Compound, Space group, Case, Functional, Remark, Result, experimental value
Mn₂SSe, P3m1, -, DFT (PBEsol), not the ground state; doubtful, enthalpy of formation -0.26 eV atom⁻¹, -
GeNiSi, F-43m, -, DFT (PBE), -, minimum optical phonon frequency ω_min at the Γ point (imaginary modes negative) 214.3 cm^-1, -
InBiOTe, P4/nmm, -, PBE+D4, -, electronic density of states near the Fermi level (within about 0.2 eV) 0.432 states/eV per atom, -
ZrSSe, P3m1, -1.2% uniaxial strain along [11-20], PBE+D3(BJ), -, minimum optical phonon frequency ω_min at the Γ point (imaginary modes negative) 114.0 cm^-1, -
CsLaTi2S6, P-6m2, at 1.5 GPa, DFT (PBEsol), -, a-axis lattice constant 6.507 Å; cell parameter along the c axis 5.620 Å; theoretical density 4.513 g/cm³; mean distance to the closest neighbouring atom 2.566 Å; shortest S nearest-neighbour distance 2.385 Å; distance from S to its farthest first-shell neighbor 2.408 Å, -
cotunnite-type SrH₂, Pnma, -3.6% biaxial strain in the (001) plane, WC, -, cell volume per atom 13.6 Å³ per atom, "unstrained SrH2 (Pnma): volume 14.93 Å³/atom (293 K, diffraction)"
PbSiGe2, R3m, -, DFT (PBE), -, cell volume per atom 27.3 Å³ per atom, -
NiPd, Pm-3m, -, PW91, -, net magnetic moment μ 0.52 μ_B/atom, -
Hf₃Nb₄, Fmm2, -1% uniaxial strain along [010], PET-OMat-S (machine-learned potential), -, cell volume per atom 19.9 Å³ per atom, -
Pb₂Si₃Ge₅, I-4m2, -, DFT (PBEsol), -, theoretical density 5.749 g/cm³; mean distance to the closest neighbouring atom 2.485 Å; a-axis lattice constant 4.101 Å; cell parameter along the c axis 29.60 Å; avg. NN distance at the Pb site (4 neighbors) 2.672 Å, -
Cd₃ZnSe₄, P2₁, "+1.5% uniaxial strain along [001], other dimensions held", DFT (PBE), -, hole conductivity effective mass (directional harmonic mean) 0.198 m₀; strain energy E_s 1.423 meV atom⁻¹; uniaxial tensile stress (negative in compression) 1.082 GPa, -
γ-InSe, R3m, -, PET-MAD-S 1.6+D3(BJ) (machine-learned potential), -, cell volume per atom 29.2 Å³ per atom, -
Sn2PtSSe5, -, "sheet, +4.5% biaxial strain in its plane", PBE0@PBE, doubtful, ionization potential 6.94 eV, -
Sr₄VO₆, R-3c, -, PBE+U, -, cell volume per atom 15.1 Å³ per atom, -
Ga₂TeSe, P-6m2, -2% uniaxial strain along [1-100], r2SCAN+rVV10, -, calculated E_g^dir 0.643 eV, "GaTe0.5Se0.5 (alloy, monoclinic, C2/m): band gap 1.8 eV (nanostructure, photoluminescence)"
La2CdMoO6, R-3, "-3% biaxial strain in the (0001) plane, other dimensions held", MACE-MPA-0 (machine-learned potential), -, strain energy E_s 27.87 meV atom⁻¹; average in-plane stress (σ_xx + σ_yy)/2 (tensile > 0) -11.27 GPa, -